compound, symmetry, case, expt., functional, remark, result
1T-rhodium ditelluride, -, ε_biax = +1.2% in the (0001) plane, unstrained RhTe2 (Pa-3): volume 22.27 Å³/atom (diffraction), PET-MAD-S 1.6 (machine-learned potential), -, mean atomic volume 24.9 Å³/atom
Cd3Zn2S3Se2, Cm, +2.25% shear strain between [001] and [010], -, LDA, -, calculated lowest direct band-gap energy E_dir 0.838 eV
hexagonal iron diboride, "P6/mmm, hexagonal", -, -, WC, -, magnetization M 0.21 Bohr magnetons per atom
rhombohedral GeO6SnZn2, "R3, rhombohedral", -, -, PBEsol+D3(BJ), doubtful, orientationally averaged effective hole mass (harmonic average) 2.566 mₑ
orthorhombic PdRuSi2, "Pmn21, orthorhombic", -, -, PET-OMat-S (machine-learned potential), -, K_0 185 GPa
Na3AsSe3, R3c, -, -, PBEsol, -, electron effective mass 0.90 mₑ
rhombohedral AlBi2FeO6, "R3, rhombohedral", -, -, PET-OMat-S (machine-learned potential), without LO-TO splitting, highest phonon wavenumber at q = 0 (without LO–TO splitting) 666 1/cm
orthorhombic N2VZr, "Pmmn, orthorhombic", -, -, LDA, doubtful, mean atomic volume 10.1 Å³/atom
Sb2SeTe2, -, "atomically thin sheet, uniaxially strained by +1.5% along a shortest lattice vector, transverse dimensions unchanged", -, PBE0@PBE, -, calculated lowest direct band-gap energy E_dir 1.687 eV
B2 MnNi, -, in the unit cell of MnZn, "unstrained MnNi (L1_0, P4/mmm): band gap 0 eV (a metal, no gap)", PBE, -, calculated band gap 0.00 eV
monoclinic tantalum ditelluride, "C2/m, monoclinic", -, volume 26.32 Å³/atom (diffraction), PBE+D3(BJ), -, mean atomic volume 25.2 Å³/atom
Ba2HfZrO6, Fm-3m, -, -, r2SCAN, -, calculated lowest direct band-gap energy E_dir 3.896 eV